Simulation summary

- In5N3P2 (R3m): DFT (PBEsol) volume 19.0 Å³ per atom
- Cu2Al3 (P-3m1), Ir dopant on a Cu site, site fraction 1/12: optB88-vdW density of states within about 0.4 eV of the Fermi level 0.269 states/eV per atom
- Sr3Ta2O8 (R-3m): hybrid DFT (HSE06) lattice constant a 5.989 Å, lattice constant c 20.00 Å, density 6.037 g/cm³, mean distance to the nearest neighbour 1.987 Å, mean distance from Ta to its 4 nearest neighbours 1.847 Å
- PbSn3Te3Se (Amm2): hybrid DFT (HSE06) (remark: doubtful: it includes the strain energy of another functional's geometry) energy of mixing from PbSn3Te4 and PbSn3Se4 in the Cmmm structure 9.702 meV/atom
- Mg2ScSn3 (Cmmm): MACE-MPA-0 (machine-learned potential) volume 23.0 Å³ per atom
- Sc4InAl2N7 (Cm), neutral Sc vacancy (site 4 of 4), supercell size: 42 atoms, reference: pure elements: SevenNet-0 (machine-learned potential) defect formation energy 6.60 eV
- FePdNi6 (P-6m2), Co substituting for Ni (site 1 of 2), 1 in 18: r2SCAN+rVV10 (remark: doubtful: it includes the strain energy of another functional's geometry) substitution energy -0.09 eV
- CdIn4As4Se (R3m), (11-20) surface, 6.5 Å film: DFT-LDA ionization potential 5.24 eV
- CaGa3Al (I4mm), (100) slab, 8.6 Å thick film: DFT (r2SCAN) (remark: doubtful) density of states within about 0.2 eV of the Fermi level 0.373 states/eV per atom
- La2YBiTe2 (C2): PET-OMAD-S (machine-learned potential) bulk modulus 57 GPa
- CaPtAl4 (Cmcm), (110) slab, 8.1 Å thick film: vdW-DF-cx (remark: doubtful: the cells may differ in a second way, such as a distortion that only some of them made, so their differences needn't come from the stated change) work function 3.82 eV
- Sr2CuO2Cl2 (I4/mmm): hybrid DFT (HSE06) density of states within about 0.4 eV of the Fermi level 0.096 states/eV per atom
- MoVS3Se (P3m1), neutral Mo vacancy (next to 3 S and 3 Se), supercell size: 36 atoms, reference: pure elements: MACE-MPA-0 (machine-learned potential) (remark: doubtful: it includes the strain energy of another functional's geometry) defect formation energy 4.31 eV
- ReSeTe (P-1), sheet, 1 layer: GLLB-SC calculated band gap 1.61 eV
- AgCu4Zn5 (P4/mmm), (110) slab, 6.0 Å thick film: hybrid DFT (HSE06) (remark: doubtful) work function 4.45 eV
- SrCa2Al (P4/mmm): DFT (PBEsol) bulk modulus 22 GPa
- GeSi6C6Sn (Cm), neutral Li at an interstitial site, supercell size: 42 atoms, reference: pure elements: MACE-MPA-0 (machine-learned potential) defect formation energy 0.94 eV
- YPdZn (P-62m), (10-10) slab, 6.2 Å thick film: DFT (PBEsol) work function 3.28 eV
- CoCrP2 (Pmc21): DFT (r2SCAN) energy of formation -0.51 eV per atom
- Ti4Al5 (I4/mmm), neutral Ti-on-Al antisite (next to 8 Al and 4 Ti), 27-atom cell: r2SCAN+rVV10 density of states within about 0.4 eV of the Fermi level 0.785 states/eV per atom
- Ti3Ru (Immm), (010) surface, 4.4 Å film: DFT-LDA work function 4.43 eV
- Si6C (R3m), neutral Si vacancy (site 11 of 12), 42-atom cell, Si-rich growth conditions: DFT (PBEsol) defect formation energy 2.02 eV
- Pd2Te2SeS, Cl dopant on a Se site in a sheet, site fraction 1/4: optB88-vdW (remark: doubtful) work function 6.10 eV
- Sc3Ir2Zn (P4/mmm): PET-OMAD-S (machine-learned potential) elastic constant C44 82.36 GPa, Poisson's ratio (Hill average) 0.297, longitudinal speed of sound in a polycrystal 4.571 km/s, transverse speed of sound in a polycrystal 2.457 km/s, elastic Debye temperature 319.0 K
- Sr5Se4Te (I4/m), As dopant on a Se site, site fraction 1/16: hybrid DFT (HSE06) (remark: doubtful) largest spin moment on one atom 0.614 μB
- BaMgS2, (001) film, about 9 Å thick, orientation given in the ordered crystal's axes, with strontium in place of the outermost barium: hybrid DFT (HSE06) calculated smallest direct gap 3.490 eV
- TiFeCoGa (F-43m), (110) surface, 4.1 Å film: r2SCAN+SOC (remark: doubtful) work function 4.18 eV
- Cd5S2Se2Te (Cm): DFT (r2SCAN) hole mass (harmonic mean over directions) 0.308 m_e
- BaLaAl2Ge2 (P-3m1), Ni dopant on an Al site, site fraction 1/8: hybrid DFT (HSE06) (remark: doubtful: it includes the strain energy of another functional's geometry) substitution energy -0.43 eV
- NiFe (P4/nmm): DFT (PBEsol) net moment 1.49 μB per atom [lab value: Fe0.5Ni0.5 (alloy, Fm-3m): saturation moment per atom = 1.69 μB (experimental value quoted from Swartzendruber et al.)]
- InTeS (P21/c), (001) slab, 13.2 Å thick film: MS-B86bl (remark: doubtful: it includes the strain energy of another functional's geometry) surface energy 0.13 J/m²
- InAl2B2As5 (Cm): DFT (PBEsol) lowest optical phonon at the zone centre (negative if imaginary) 46.75 cm⁻¹